Computed values

PBE run on LiNiGa4 (I4/mcm) finished: largest atomic spin magnetic moment = 0.000 μ_B
PBE run on CsPbClI2 (Pmmm), pressure: 3 GPa finished: d_max from Pb to its first coordination shell = 2.743 Å, relative change in volume ΔV/V0 = -13.66 %
rVV10 run on 2H-WTe2, uniaxial strain ε = +0.75% along [1-100] finished: strain energy per atom = 0.513 meV per atom, σ_uniaxial (tensile > 0) = 0.829 GPa
LDA run on WNbS4 (P-6m2) finished: density of states N(E) averaged over approximately EF ± 0.2 eV = 0.420 states/eV per atom
PBE+D3(BJ) run on CdCuO2 (P21/m), on the lattice of CdSnO2 finished: average nearest-neighbor distance = 1.954 Å, avg. NN distance at the Cu site (4 neighbors) = 1.885 Å
HSE06@PBE run on cubic CdF2, under biaxial strain of -3.6% in the (001) plane finished: theoretical VBM–CBM gap = 5.18 eV; vs experiment: unstrained CdF2 (Fm-3m): band gap 8.0 eV (approximate value)
PBE run on hcp Re, under biaxial strain of +3% in the (11-20) plane finished: out-of-plane strain normal to (11-20) = -2.120 %
PET-OMAD-S+D3(BJ) (machine-learned potential) run on defect chalcopyrite CdGa2S4 (I-4) finished: volume = 21.2 Å3/atom; vs experiment: volume 22.37 Å³/atom (diffraction)
revTPSS run on Cu2InAlO4 (P2/m) (remark: doubtful: it includes the strain energy of another functional's geometry) finished: E_f = -1.49 eV per atom
PBEsol run on ScBi2FeO6 (R3) finished: net magnetization = 0.50 μB/atom
PBE run on BaSc2TiO6 (R32) finished: E_f = -3.06 eV per atom
LAK run on Mg10TlGa (C2), -4.5% biaxial strain parallel to (001), zero out-of-plane strain finished: density of states N(E) averaged over approximately EF ± 0.4 eV = 0.325 states/eV per atom, strain energy per atom = 30.10 meV per atom, mean in-plane stress σ∥ (positive = tensile) = -5.451 GPa
r2SCAN run on InSe, two-dimensional crystal, both in-plane lattice constants changed by +3% finished: strain energy per atom = 10.70 meV per atom, average in-plane stress σ2D (+ tensile, − compressive) = 0.978 N/m
r2SCAN run on Sn (Pm-3m), started as R-3m (remark: doubtful) finished: relative total energy (Pm-3m phase taken as zero) = -15.32 meV per atom
PBE run on TiCu (R-3m) finished: lattice parameter along the a axis = 2.715 Å, unit cell dimension c = 13.70 Å, mass density = 6.348 g/cm3, average nearest-neighbor distance = 2.715 Å; vs experiment: TiCu (amorphous): density 6.25 g/cm³
PBEsol run on Hf2NiCu (Amm2), +1% biaxial strain parallel to (001), zero out-of-plane strain finished: theoretical VBM–CBM gap = 0.00 eV